Simulation summary

r2SCAN+U predicts that SrPrCrO₄ (I4mm, no. 107) (remark: 4f moments left out) has a largest atom-resolved magnetic moment of 2.32 μ_B, a μ_0M of 0.00 T and an energy of the lowest non-ferromagnetic order relative to the ferromagnetic state of -82 meV per magnetic atom.
DFT-PBE predicts that CrOCl (Pmmn) has a V/N of 18.2 Å3/atom.
DFT-r2SCAN gives PbMgO₃ (R3c, no. 161) a mass per unit volume of 7.70 g cm⁻³, an energy relative to the most stable decomposition products of -11 meV/atom and an E_coh of 4.40 eV/atom.
r2SCAN+D4 predicts that C₂NS₂ (P2/c, no. 13) has a V/N of 17.2 Å3/atom.
r2SCAN+U predicts that CaCrSiO5 (C2/c) has a theoretical energy gap of 0.16 eV.
DFT-HSE06 gives Mg₃In₂Si₃O₁₂ (Ia3̄d, no. 230) a theoretical direct gap E_g^dir of 5.35 eV, a mass per unit volume of 4.51 g cm⁻³ and an energy relative to the most stable decomposition products of 117 meV/atom.
DFT-r2SCAN gives Mo5Re2C5 (P-6m2) a V/N of 11.1 Å3/atom.
DFT-r2SCAN predicts that rutile-type nickel fluoride has a theoretical energy gap of 3.03 eV. Measurements on it find a band gap of 9.0 eV.
the free ion's multiplets predicts that Sm₂CoGa₃ (Pmm2, no. 25) has a μ_eff (free f ion, 300 K) of 1.6 μ_B.
DFT-r2SCAN predicts that Na₄NiO₄ (P1̄, no. 2) has a mass per unit volume of 2.96 g cm⁻³, an energy relative to the most stable decomposition products of 32 meV/atom and an E_coh of 3.60 eV/atom.
DFT-PBE predicts that calcite-type indium borate has a V/N of 10.9 Å3/atom. When InBO3 (R-3c) is measured, the volume is 10.36 Å³/atom (296 K, diffraction).
DFT-r2SCAN predicts that Cu₂O(SeO₄) (C2/c, no. 15) has a magnetization M of 0.00 μB per atom.
DFT-r2SCAN predicts that Ni₅Cu₄Be₃ (P4/mmm, no. 123) has an enthalpy of formation of -0.22 eV/atom.
r2SCAN+U predicts that lithium nickel oxide (C2, no. 5) has an enthalpy of formation of -1.50 eV/atom. As measured, LiNiO2 (R-3m) has a formation enthalpy of -593.2 kJ/mol (powder, 298 K, high-temperature oxide melt drop solution calorimetry).
r2SCAN+D4 gives mercuric iodide (Cmce, no. 64) a mass per unit volume of 5.93 g cm⁻³ and an energy relative to the most stable decomposition products of 11 meV/atom. Measurements on HgI2 (α, tetragonal, P42/nmc) find a density of 6.4 g/cm³.
r2SCAN+U predicts that Li₄Co₃CrO₈ (R3̄m, no. 166) has a mass per unit volume of 4.85 g cm⁻³ and an energy relative to the most stable decomposition products of 33 meV/atom.